Computed values

Q: What does vdW-DF2 give for trigonal Nb3WSe7Te (P3m1) (-1.5% (0001) biaxial strain) (remark: doubtful)?
A: The N(E) within ~0.4 eV of EF is 0.602 states/eV per atom.

Q: What does GFN1-xTB (tight binding) give for h-BN (P63/mmc) (-1.6% uniaxial strain along [11-20])?
A: The frequency of the lowest Γ-point optical mode (negative values denote imaginary frequencies) is 18.66 cm-1.

Task: estimate the PBE result for cubic lead(II) zirconate (PbZrO3) (Pm-3m) (under an applied pressure of 5 GPa) (remark: without LO-TO splitting).
Answer: ω_max(Γ) 564 cm-1

Task: estimate the PET-OMat-S (machine-learned potential) result for cubic europium dihydride (EuH2) (Fm-3m) (remark: without LO-TO splitting).
Answer: ω_max(Γ) 903 cm-1

Task: estimate the r2SCAN result for cubic cobalt monogermanide (CoGe) (Pm-3m).
Answer: ΔEf 0.08 eV per atom

Task: estimate the PBE result for monoclinic BaBiO3 (C2/m).
Answer: cell volume per atom 17.1 Å3/atom
When it is measured, the volume is 16.51 Å³/atom (diffraction).

Q: What does PBEsol give for rocksalt magnesium monosulfide?
A: The Voigt–Reuss–Hill shear modulus is 54.95 GPa, the E_Hill is 133.7 GPa, the C11 is 153.2 GPa, the C12 is 41.09 GPa and the C44 is 54.21 GPa.

Task: estimate the PET-OMat-S (machine-learned potential) result for hexagonal Zr2NCl (P-6m2) (+2.4% (0001) biaxial strain).
Answer: energy relative to the unstrained structure 15.02 meV/atom and mean in-plane stress σ∥ (positive = tensile) 6.447 GPa

Task: estimate the PBE+U result for orthorhombic MoGd2C2 (Pnma).
Answer: maximum local spin moment 6.940 Bohr magnetons

Task: estimate the PBEsol result for monoclinic InGaB2N4 (Cm).
Answer: conduction-band effective mass 0.31 m_e

Task: estimate the PBE result for H2PbCr2As2O10 (C2/m).
Answer: D_calc 5.151 g/cm^3, average nearest-neighbor distance 1.632 Å, cell length a 9.182 Å, unit-cell edge length b 6.206 Å, cell length c 7.697 Å and lattice parameter β (conventional cell) 113.7 deg

Task: estimate the MACE-MPA-0+D3(BJ) (machine-learned potential) result for tetragonal silicon(IV) oxide (SiO2) (I4_1/amd).
Answer: energy per atom referenced to the P6222 structure 171.2 meV/atom

Task: estimate the LDA result for hexagonal WSnTe4 (P-6m2).
Answer: N(E) within ~0.2 eV of EF 0.390 states/eV per atom

Q: What does PBE give for MgTb4Ni (F-43m)?
A: The cell volume per atom is 26.5 Å3/atom.

Q: What does SevenNet-0 (machine-learned potential) give for monoclinic carbon dioxide (CO2) (C2/c)?
A: The cell volume per atom is 7.9 Å3/atom.
In the lab, CO2 (Pa-3) shows a volume of 14.82 Å³/atom (150 K, diffraction).

Task: estimate the PBEsol result for trigonal ordered In0.5Al0.5Sb (P3m1).
Answer: frequency of the lowest Γ-point optical mode (negative values denote imaginary frequencies) 35.24 cm-1

Task: estimate the PBEsol result for fluorite-type PtGa2 (Fm-3m).
Answer: C44 29.21 GPa

Q: What does r2SCAN give for tetragonal NiPt2Fe9 (P4/mmm)?
A: The N(E) within ~0.4 eV of EF is 0.675 states/eV per atom, the spin polarisation of the electronic states near the Fermi level is -62.29 % and the maximum local spin moment is 3.075 Bohr magnetons.

Task: estimate the PBE result for Pb2TiHfO6 (P4/mmm) (remark: doubtful: it includes the strain energy of another functional's geometry).
Answer: ΔEf -2.44 eV per atom

Task: estimate the r2SCAN result for PbSnO2 (P4/nmm).
Answer: calculated direct band gap 2.009 eV

Task: estimate the r2SCAN result for rhombohedral Cu2Ni2Co (R3m).
Answer: total magnetic moment per atom 0.58 Bohr magnetons per atom

Task: estimate the rVV10 result for a sheet of GeSb2S2Te2 (-1.6% biaxial strain in its plane).
Answer: conduction-band effective mass 0.31 m_e

Task: estimate the MACE-MPA-0 (machine-learned potential) result for tetragonal NiPtCo2Fe2 (P4mm).
Answer: bulk modulus 199 GPa

Q: What does r2SCAN give for monoclinic Ti2WHfO8 (Cm) (uniaxial [010] strain of +1.5%)?
A: The N(E) within ~0.4 eV of EF is 0.300 states/eV per atom, the energy relative to the unstrained structure is 2.625 meV/atom and the uniaxial stress (tension positive) is 4.632 GPa.